DFT-r2SCAN gives cubic O₃PbTi a net spin moment of 0.00 μB/atom. DFT-r2SCAN predicts that the (001) surface of MgZrAs2 in I41/amd has a surface energy σ of 0.61 J/m². DFT-r2SCAN gives As₂CsCu₁₂Ni₄Si₁₄Tb₇ in P4/mmm a V/N of 16.4 Å³/atom. DFT-r2SCAN predicts that a (112) slab of BNi₂ in Cmce (no spin) has a surface energy σ of 2.42 J/m². DFT-r2SCAN gives A-type O₃Sm₂ a crystallographic density Dx of 7.89 g cm⁻³ and an energy relative to competing phases of 17 meV/atom. Experiment gives O3Sm2 (monoclinic, C2/m) a density of 7.43 g/cm³. DFT-r2SCAN predicts that IrOsP₇Si in P1 has a compression modulus of 167 GPa. DFT-r2SCAN predicts that a (100) slab of F₁₅H₁₂In₂N₃Zn₅ in C2 has a surface energy σ of 0.44 J/m². r2SCAN+rVV10 predicts that AcSe2 in P21/c has a shear elastic modulus of 34 GPa and a Young's modulus of 87 GPa. r2SCAN+rVV10 predicts that MgS₂V in R3̄m has a V/N of 16.7 Å³/atom. DFT-r2SCAN predicts that C₃PtZr₄ in P6₃/mmc has a crystallographic density Dx of 8.42 g cm⁻³, an energy relative to competing phases of 70 meV/atom, an atomization energy per atom of 7.39 eV per atom and a DOS at EF of 0.32 per eV per atom. r2SCAN+rVV10 predicts that a (010) slab of SeSnSr₄Te in I2₁2₁2₁ has a surface energy σ of 0.65 J/m². r2SCAN+U predicts that CaFeVSb2(PO4)6 in R3 has a formation enthalpy of -2.38 eV per atom. DFT-r2SCAN gives Be₄CaN₂₁OP₈Y₅ in Cm a V/N of 10.9 Å³/atom. DFT-r2SCAN predicts that a (001) slab of LaO₄Ta in Pbca has a surface energy σ of 0.94 J/m². DFT-HSE06 gives CSi in I4cm a V/N of 11.5 Å³/atom. Experimentally, CSi (51-layer polytype, R3m) has a volume of 10.34 Å³/atom (diffraction). r2SCAN+rVV10 gives a (0001) slab of ordered K₁.₅Li₂.₅Bi in P3̄m1 a surface energy σ of 0.16 J/m². the study of adsorption in HSE06 (starting from r2SCAN's structures) gives the (001) surface of Ba3Hf2O7 in I4/mmm (slab: large) an energy of fluorine adsorption with the Heyd–Scuseria–Ernzerhof (HSE06) functional of 0.93 eV. r2SCAN+rVV10 gives PbSnTe₂ in P4/m a shear elastic modulus of 10 GPa and a Young's modulus of 26 GPa. r2SCANh predicts that Cu₁₆Ge₇Hg₇PRbS₃₂ in P4̄2m has a calculated bandgap energy of 0.97 eV. DFT-HSE06 gives AsBi₄GaGe₄O₁₈ in Pm a calculated minimum direct band gap of 4.38 eV, a calculated band gap including spin-orbit coupling of 4.21 eV, a crystallographic density Dx of 5.99 g cm⁻³ and an energy relative to competing phases of 29 meV/atom. DD-r2SCANH with spin-orbit coupling predicts that Ba2ZrNbO6 in P-3 has a DD-r²SCANH Eg(min. direct) − Eg(fundamental) of 0.39 eV. HSE06 (on a learned potential's structures, which DFT didn't relax again where its forces were small, with any size correction from that potential's own relaxations, and in HSE06's lattice) predicts that MgNb₂O₆ in I4₁/amd (ion: Mg, by: vacancy, directions: 1) has a HSE06 migration energy for vacancy-mediated Mg diffusion along the most favorable pathway of 1.50 eV. DFT-r2SCAN predicts that KNa2PO4 in I-42m has a crystallographic density Dx of 2.70 g cm⁻³, an energy relative to competing phases of -3 meV/atom and an atomization energy per atom of 4.60 eV per atom. r2SCAN+rVV10 predicts that As₅In₇Te₃ in Cc has a shear elastic modulus of 22 GPa and a Young's modulus of 57 GPa. DFT-r2SCAN gives AgPt₃ in R3̄m a formation enthalpy of -0.01 eV per atom. r2SCAN+rVV10 predicts that Cu2TeSe2 in C2 has a crystallographic density Dx of 6.49 g cm⁻³, an energy relative to competing phases of 70 meV/atom and an atomization energy per atom of 3.32 eV per atom. r2SCAN+rVV10 predicts that GeMoO₅ in P4/n has a compression modulus of 54 GPa. DFT-r2SCAN gives DyMgCu4 in F-43m a compression modulus of 105 GPa. the study of doping limits (r2SCAN+rVV10, against HSE06's band edges) predicts that KCuS in Pnma has an n-type Fermi-level pinning position below the conduction band edge of 0.52 eV and a p-type doping limit relative to the valence band maximum of 0.52 eV. r2SCAN+rVV10 predicts that TaSeS in R3m has a formation enthalpy of -1.07 eV per atom. DFT-r2SCAN gives a (110) slab of LaO₃Si in P2₁/c an ionisation energy of 5.43 eV. r2SCAN+rVV10 predicts that C₄Li in R3̄m has a net spin moment of 0.00 μB/atom.